DFT results

formula  symmetry  case  method  remark  result  experiment
alpha-Sn  Fd-3m, cubic  neutral Cu interstitial, 32-atom cell  r2SCAN  -  density of states within about 0.4 eV of the Fermi energy 0.134 states/eV per atom  -
orthorhombic TiSe  Pnma, orthorhombic  (001) face, 6.2 Å film  PBEsol  -  nearest-neighbor distance averaged over all atoms 2.525 Å; slab thickness d between the centres of the outermost atoms 5.116 Å; shortest interatomic distance d_min 2.507 Å  -
monoclinic NbWMoS6  Cm, monoclinic  nanosheet, 1 layer  PET-OMat-S (machine-learned potential)  doubtful: it includes the strain energy of another functional's geometry  ΔEf -0.93 eV atom⁻¹  -
orthorhombic Au2Hg6S3O  Pmm2, orthorhombic  -  MACE-MPA-0 (machine-learned potential)  doubtful: it includes the strain energy of another functional's geometry  ΔEf 0.00 eV atom⁻¹  -
trigonal GaAlNP  P3m1, trigonal  (11-20) face, 5.3 Å film  HSE06  -  calculated smallest direct gap 2.229 eV  -
tetragonal Tl6Sb5Bi  P-4m2, tetragonal  -  r2SCAN  -  density of states within about 0.4 eV of the Fermi energy 0.162 states/eV per atom  -
ThCr2Si2-type BaRu2As2  I4/mmm, tetragonal  (101) face, 7.8 Å film  r2SCAN  -  density of states within about 0.2 eV of the Fermi energy 0.820 states/eV per atom  -
monoclinic AgCu2Sn  P21/m, monoclinic  (010) face, 4.3 Å film  r2SCAN  doubtful: it includes the strain energy of another functional's geometry  E_surf 0.77 J m-2  -
rhombohedral InAlO3  R3m, rhombohedral  neutral In vacancy defect, 35-atom cell, from the pure elements  PBE+D3(BJ)  doubtful: it includes the strain energy of another functional's geometry  defect formation energy 8.07 eV  -
orthorhombic CaHgF4  Cmmm, orthorhombic  (100) face, 10.9 Å film  PBEsol  -  conduction band minimum below the vacuum level 5.96 eV  -
B2 MgRh  -  -  PBE  -  volume 15.2 A^3/atom  volume 14.88 Å³/atom (diffraction)
triclinic Ta5NbC3  P1, triclinic  -  PBEsol  -  density of states within about 0.4 eV of the Fermi energy 0.316 states/eV per atom  -